Simulation summary

- beta-NaS: PET-OMat-S (machine-learned potential) atomic volume 23 Å³/atom; vs observed: NaS (R-3m): volume 26.23 Å³/atom (diffraction)
- Nb2ZrPb3O9 (Pmm2, orthorhombic): GGA-PBE atomic volume 14 Å³/atom
- Sn2Pt (P-3m1, trigonal): r2SCAN+rVV10 atomic volume 23 Å³/atom; vs observed: Sn2Pt (Fm-3m): volume 22.19 Å³/atom (diffraction)
- PbSnSeTe (P4/mmm, tetragonal), under uniaxial strain of +3% in the [001] direction: PET-OMAD-S (machine-learned potential) atomic volume 31 Å³/atom
- HgCdSeTe (Pmm2, orthorhombic): PET-OMat-S (machine-learned potential) atomic volume 33 Å³/atom
- Te (Pmma): revTPSS (remark: doubtful: it relaxed to a cell whose proportions differ from the given one's by over 8%) atomic volume 32 Å³/atom; vs observed: Te (P3121): volume 33.99 Å³/atom (diffraction)
- TiZrHfN3 (P3m1, trigonal), (0001) biaxial strain, ε = +3%: PET-OMAD-S (machine-learned potential) atomic volume 11 Å³/atom
- Li2P3 (C2/m): PBE+D3(BJ) atomic volume 18 Å³/atom